DFT results

When FeB-type HfSi is calculated with r2SCAN, the ΔHf is -0.85 eV per atom. As measured, HfSi (Pnma) has a formation enthalpy of -142 kJ/mol (298 K).
When an atomically thin sheet of C [R-3m] (1-layer) is calculated with r2SCAN+rVV10 (remark: doubtful), the electron work function is 4.27 eV. Experiment gives C (graphene, P63/mmc) a work function of 4.6 eV (monolayer).
We ran PBEsol on C40 VSi2 and found that its volume is 12.5 Å^3/atom. Experiment gives it a volume of 12.82 Å³/atom (diffraction).
We ran PW91 on the (110) surface of β-HgS [F-43m] (10.4-Å-thick slab) and found that its ionization energy is 5.53 eV. Measurements on HgS (phase not stated) find an ionisation energy of 5.9 eV (photoelectric threshold).
When neutral Sb on the S site (next to 1 Bi and 2 Sb) in a sheet of BiSbS3 (20-atom supercell) is calculated with r2SCAN, the thickness excluding van der Waals radii is 6.961 Å, the average outward movement of the atoms coordinating the defect site is -0.023 Å and the maximum displacement of a host atom from its unrelaxed position is 0.135 Å.
When a Cl substitutional on N (next to 6 Ti) in HfTi2N3 [P-3m1] (substitution level 1/12) is calculated with PBEsol, the unit cell dimension a is 3.110 Å, the lattice parameter c is 7.534 Å, the ⟨dNN⟩ (dopant site, 6-fold coordination) is 2.406 Å and the ΔV/V (per-atom volumes) is 4.871 %.
We ran GFN1-xTB (tight binding) on CuAu-ordered InGaP2 [P-4m2] and found that its frequency of the highest optical mode at Γ in the computed cell is 361.9 cm^-1.
We ran WC on the (100) surface of AgIn [C2/m] (9.6-Å-thick slab) (remark: doubtful) and found that its density of electronic states g(E) within roughly 0.2 eV on either side of the Fermi level is 0.374 states/eV per atom.
We ran PET-OMat-S+D3(BJ) (machine-learned potential) on TiSn3S7Se [Cm] and found that its minimum optical phonon frequency ω_min at the Γ point (imaginary modes negative) is 58.56 cm^-1.
When Pt2CoNiCu4Al8 [Fmm2] is calculated with MACE-MPA-0 (machine-learned potential), the transverse elastic wave velocity in the polycrystal is 2.155 km/s and the θD from elastic constants is 306.7 K.
We ran PBE on neutral Nb on the Y site in YNbC2 [R-3m] (28-atom supercell) and found that its density of electronic states g(E) within roughly 0.4 eV on either side of the Fermi level is 0.238 states/eV per atom.
When In substituting for Hg (site 1 of 3) in Cd3Hg3Se5Te [P3m1] (16.7% In) is calculated with r2SCAN, the theoretical E_gap (HOMO-LUMO) is 0.000 eV.